Calculated properties

Formula & Symmetry & Case & Theory & V/N [Å3/atom] & measured \\
\hline
bismuth selenide chloride (BiSeCl) & #62 & at 1.5 gigapascals & SevenNet-0 (machine-learned potential) & 30.4 & - \\
K2AgSbF6 & Fm-3m & - & r²SCAN & 18.6 & - \\
cubic barium titanium oxide & - & uniaxial [111] strain of +2% & GGA-PBEsol & 12.7 & unstrained BaTiO3 (Pm-3m): volume = 13.61 Å³/atom (diffraction) \\
PbSi$_9$ & #82 & - & GGA-PBE & 22.0 & - \\